Calculated properties

Formula	Symmetry	Theory	Remark	Result	expt.
VPt	P4/mmm, tetragonal	r2SCAN+rVV10	-	largest site-resolved magnetic moment 0.86 Bohr magnetons; saturation magnetization 0.00 T; absolute DOS spin polarization at EF 0.0 %; lowest energy among non-FM spin configurations, referenced to FM -25 meV per magnetic atom	-
Cs2WBr6 (cesium hexabromotungstate(IV))	Fm-3m, cubic	vdW-DF-cx	-	largest site-resolved magnetic moment 1.26 Bohr magnetons; saturation magnetization 0.08 T; lowest energy among non-FM spin configurations, referenced to FM 33 meV per magnetic atom	-
GdPtP	P-6m2, hexagonal	DFT-r2SCAN	-	largest site-resolved magnetic moment 7.09 Bohr magnetons; saturation magnetization 1.45 T; absolute DOS spin polarization at EF 16 %; lowest energy among non-FM spin configurations, referenced to FM 21 meV per magnetic atom	-
PuFeC2	Amm2	DFT-r2SCAN	-	largest site-resolved magnetic moment 4.69 Bohr magnetons; saturation magnetization 0.87 T; absolute DOS spin polarization at EF 62 %	-
Zr2CH	P3m1, trigonal	DFT-r2SCAN	-	largest site-resolved magnetic moment 0.11 Bohr magnetons; saturation magnetization 0.14 T; absolute DOS spin polarization at EF 66 %	-
Gd2CuAuPb2	P3m1, trigonal	DFT-r2SCAN	-	largest site-resolved magnetic moment 7.13 Bohr magnetons; saturation magnetization 0.00 T; absolute DOS spin polarization at EF 0.0 %; lowest energy among non-FM spin configurations, referenced to FM -18 meV per magnetic atom	-
cubic perovskite strontium ferrate(IV)	Pm-3m, cubic	r2SCAN+U	-	largest site-resolved magnetic moment 3.50 Bohr magnetons; saturation magnetization 0.82 T; absolute DOS spin polarization at EF 97 %; lowest energy among non-FM spin configurations, referenced to FM 28 meV per magnetic atom	ordered moment = 2.7 μB (cubic perovskite, for Fe, spiral order, near-stoichiometric oxygen), saturation moment per atom = 0.7 μB (in a saturating field, 4 K, pulsed-field magnetization along [111])
Ir3S8	R-3, rhombohedral	DFT-r2SCAN	-	largest site-resolved magnetic moment 0.22 Bohr magnetons; saturation magnetization 0.00 T; lowest energy among non-FM spin configurations, referenced to FM -17 meV per magnetic atom	-
CuCr2O7 (copper dichromate)	C2/c, monoclinic	r2SCAN+U	-	largest site-resolved magnetic moment 0.64 Bohr magnetons; saturation magnetization 0.08 T; lowest energy among non-FM spin configurations, referenced to FM 3 meV per magnetic atom	-
K4FeCrO8	Pmn21, orthorhombic	r2SCAN+U	the magnetic order is undecided	largest site-resolved magnetic moment 1.43 Bohr magnetons; saturation magnetization 0.10 T; lowest energy among non-FM spin configurations, referenced to FM 0.0 meV per magnetic atom	-
CoTiS2	P-3m1	DFT-r2SCAN	the magnetic order is undecided	largest site-resolved magnetic moment 0.87 Bohr magnetons; saturation magnetization 0.12 T; absolute DOS spin polarization at EF 17 %; lowest energy among non-FM spin configurations, referenced to FM 0.0 meV per magnetic atom	-
PuZrSb	I4/mmm, tetragonal	r2SCAN+rVV10	-	largest site-resolved magnetic moment 5.31 Bohr magnetons; saturation magnetization 0.93 T; absolute DOS spin polarization at EF 38 %; lowest energy among non-FM spin configurations, referenced to FM 15 meV per magnetic atom	-
KNi2S2	I4/mmm	DFT-PBE	-	largest site-resolved magnetic moment 0.61 Bohr magnetons; saturation magnetization 0.00 T; absolute DOS spin polarization at EF 0.0 %; lowest energy among non-FM spin configurations, referenced to FM -8 meV per magnetic atom	-